InCl, 2D sheet by DFT-r2SCAN => calculated band gap 3.3 eV
α-quartz SiO2 [P3221], +2% biaxial strain in the (0001) plane by HSE06@PBE => calculated band gap 7.6 eV [experiment: unstrained SiO2 (hexagonal, P3121): band gap 8.9 eV (direct)]
Pb2SSe [P4mm] by DFT-HSE06 => calculated band gap 0.7 eV [experiment: PbS0.5Se0.5 (alloy, Fm-3m): band gap 0.33 eV (300 K)]
CdSbScS4 [I-4] by DFT-PBE => calculated band gap 0.9 eV